Simulation summary

compound; symmetry; system; method; remark; result; experimental value
ZrO2; P42/nmc; -2.4% biaxial strain in the (001) plane; rigid-ion Morse (force field); "doubtful; without LO-TO splitting"; highest phonon wavenumber at q = 0 (without LO–TO splitting) 788 cm⁻¹; unstrained ZrO2 (tetragonal, P42/nmc): highest zone-centre phonon = 648 cm⁻¹ (powder, Raman spectroscopy)
Gd2AlGaO6; Cm; -; PBEsol; -; mean atomic volume 12.9 Å3/atom; -
cubic zirconium nitride; -; -; rSCAN; -; bulk elastic modulus 266 GPa; bulk modulus = 216 GPa (single crystal, from measured single-crystal elastic constants)
RuCo4Ni2; Cm; -0.8% biaxial strain in the (010) plane; PBEsol; -; calculated bandgap energy 0.00 eV; -
wurtzite zinc oxide; -; +2% [11-20] uniaxial strain; PET-MAD-S 1.6 (machine-learned potential); -; mean atomic volume 11.9 Å3/atom; unstrained ZnO (P63mc): volume = 11.90 Å³/atom (298 K, diffraction)
bismuth monotelluride; #225; +1% (110) biaxial strain; PET-OMAD-S (machine-learned potential); -; softest optical mode frequency at q = 0 (negative if unstable) 100.7 cm⁻¹; -
spinel germanium nitride; -; -; PBE; -; mean atomic volume 10.4 Å3/atom; -
lithium chloride; #186; -; PBE; without LO-TO splitting; highest phonon wavenumber at q = 0 (without LO–TO splitting) 365 cm⁻¹; LiCl (Fm-3m): highest zone-centre phonon = 201 cm⁻¹ (film, far-infrared transmission)
Pb1 Se1 Sn1 Te1; #8; -; RPBE; doubtful: the gap is so narrow that the bands may be crossed or inverted; calculated bandgap energy 0.14 eV; -
C3 Ge1 Sn4; #38; -; PBEsol; -; electronic DOS in a window of about ±0.2 eV centered on the Fermi energy 0.110 states/eV per atom; -
Bi2 Pd3 S2; #166; -; r2SCAN; -; electronic DOS in a window of about ±0.2 eV centered on the Fermi energy 0.407 states/eV per atom; -
LaAlO3; P3m1; -; r2SCAN; -; mean atomic volume 13.5 Å3/atom; LaAlO3 (Pm-3m): volume = 11.08 Å³/atom (diffraction)